compound; symmetry; case; theory; remark; result; expt.
Cl₉Cs₃Nb₂; P6₃/mmc; -; r²SCAN+rVV10; -; "density 3.71 g cm⁻³; decomposition energy (negative if stable) -13 meV per atom; cohesive energy 3.99 eV/atom"; -
Mo₃O₁₂Sc₂; Pbcn; -; r2SCAN; -; bulk modulus B 33 GPa; -
AgAlTe₂; P4̄m2; temperature: 300; Boltzmann equation in the hybrid HSE06; -; "average lattice thermal conductivity at 300 K (HSE06) 3.1 W/m-K; min. principal κ_L (300 K, BTE, HSE06) 2.39 W/m-K; ratio of maximum to minimum directional lattice thermal conductivity at 300 K from the Boltzmann transport equation with HSE06 1.43; average fractional linewidth Γ/ω at T = 300 K from the HSE06 phonon BTE 2.41 %; off-diagonal share of the lattice thermal conductivity at 300 K in an HSE06 BTE calculation 2.51 %"; -
BeMgTe₂; I4̄2d; carriers: holes, per-atom: 0.1; PBEsol; -; "superconducting critical temperature T_c at a hole concentration of 0.1 per atom 2.8 K; superconducting critical temperature T_c at a hole doping of 0.1 per atom (anisotropic theory) 2.8 K; λ at 0.1 holes/atom 0.65; logarithmically averaged phonon frequency ω_ln for hole doping of 0.1 per atom 10.7 meV"; -
orthorhombic Sm(CO₃)(OH); P2₁2₁2₁; -; r²SCAN+rVV10; -; bulk modulus B 83 GPa; -
β-Ca; -; (2 1 1) surface plane; r2SCAN; -; γ_surf 0.56 J/m²; -
Fe₁₆Si₇Zr₆; I4/mmm; -; r2SCAN; -; cell volume per atom 13.6 A^3/atom; -
Cu₂Hf₃Os; P3̄m1; (101̄1) surface plane; r2SCAN; -; γ_surf 2.10 J/m²; -
Sc2Pt3Al5; Cmc21; -; r²SCAN with the coupling to phonons; -; electronic heat capacity coefficient γ_el (r2SCAN functional) 13.81 mJ/(mol K²); -
chalcopyrite AgAlSe2; I-42d; (110) surface; r2SCAN; -; ionisation energy 6.07 eV; -
AuKTe; P6₃/mmc; (112̄4) surface plane; r²SCAN+rVV10; -; ionisation energy 4.04 eV; -
Gd₂O₁₅W₄; P2₁/c; -; HSE06, on the structure from r²SCAN+U; -; ε_∞ 3.18; -
NbSe₄W; Pmmn; -; rev-vdW-DF2; -; cell volume per atom 21.2 A^3/atom; -
ordered Mg₀.₇₅Cd₀.₂₅Se; Pmn2₁; temperature: 300; r²SCAN+rVV10; -; κ_L,c(300 K) from DFT (r2SCAN) + phonon BTE 6.61 W/m-K; -
Ca₄CdS₅; R3m; -; r2SCAN; -; electronic contribution to the dielectric constant from r2SCAN 3.79; -
Mg₂Sr₂Zn₁₅; R3̄m; -; r2SCAN; -; "London magnetic penetration depth of the defect-free crystal (r2SCAN plus any SOC correction) 50 nm; clean-limit coherence length (r2SCAN, with any SOC correction) 783 nm; r2SCAN λ⟨ω²⟩ with spin-orbit correction where applied 116 meV²; Allen-Dynes logarithmic average frequency ω_ln (r2SCAN, any SOC correction included) 13.2 meV"; -
AlBa₂; C2/m; -; optB86b-vdW; -; magnetic moment 0.00 μB per atom; -
BiFeMg₂O₆; R3; -; r²SCAN+U; -; "max. atomic moment 3.96 μ_B; magnetization 0.00 T; energy change from FM to the most stable non-FM ordering -1 meV per magnetic atom"; -
cubic spinel AgIn₅S₈; F4̄3m; -; an optimally tuned hybrid with spin-orbit coupling; -; calculated band gap E_g 1.20 eV; AgIn5S8 (Fd-3m): band gap = 1.8 eV (Pt-loaded photocatalyst)
HfScSi₂; Amm2; -; r2SCAN; -; magnetic moment 0.00 μB per atom; -
N₃Sc₄; R3̄m; -; anisotropic Eliashberg theory in r²SCAN; -; anisotropic Eliashberg T_c (r2SCAN, with any spin-orbit correction) 0.0 K; -
Ir₂O₆Y; P3̄1m; (0001) surface plane; r2SCAN; may be polar; γ_surf 1.12 J/m²; -
Mo₂O₁₂Y₅; C2; -; r²SCAN+U; -; ΔE_f -3.35 eV/atom; -
fcc Cu; -; (3 1 1) surface plane; r²SCAN+rVV10; -; work function 4.55 eV; work function = 4.42 eV ((311) face)